First-principles data

[DFT (PBEsol)] orthorhombic CaAg2SiS4 (space group #31): calculated min. direct gap = 2.098 eV
[DFT (PBEsol)] monoclinic Nb2Rb3S11 (space group #15): calculated min. direct gap = 1.456 eV
[hybrid DFT (HSE06)] trigonal TiNa2N2 (space group #164), constrained to the Cu2TiN2 lattice: calculated min. direct gap = 0.642 eV, Hill-averaged Poisson ratio = 0.269, longitudinal acoustic velocity (polycrystalline average) = 7.495 km s⁻¹, aggregate shear-wave velocity V_S = 4.214 km s⁻¹, θ_D^el = 644.1 K
[DFT-LDA] tetragonal Hf2LaKO6 (space group #123), constrained to the KLaTi2O6 lattice: calculated min. direct gap = 3.467 eV
[r²SCAN0] tetragonal GaAgS2 (space group #115): calculated min. direct gap = 2.863 eV; vs measured: GaAgS2 (I-42d): band gap = 2.73 eV
[hybrid DFT (HSE06)] Mg2MnN3 (space group P-1), -1% uniaxial strain along [001] (remark: doubtful: the step to a band edge, which was taken from another method's bands, may not hold here): calculated min. direct gap = 2.078 eV
[SOGGA] monoclinic Ba2Ca2Cd2AsPBi2 (space group #8) (remark: doubtful: the gap is so narrow that the bands may be crossed or inverted): calculated min. direct gap = 0.224 eV
[hybrid DFT (HSE06)] orthorhombic SrBa3Si2O8 (space group #38): calculated min. direct gap = 4.990 eV
[hybrid DFT (HSE06)] orthorhombic Pb8Se5STe2 (space group #22): calculated min. direct gap = 0.685 eV
[PBEsol+D3] monoclinic AlGaAs2 (space group #12), constrained to the GaAlP2 lattice (remark: doubtful: the gap is so narrow that the bands may be crossed or inverted): calculated min. direct gap = 0.356 eV
[DD-RSH-CAM] trigonal Al2Cd2S2Se3 (space group #164): calculated min. direct gap = 1.878 eV
[B3LYP] tetragonal Hg3BeTe4 (space group #115): calculated min. direct gap = 0.807 eV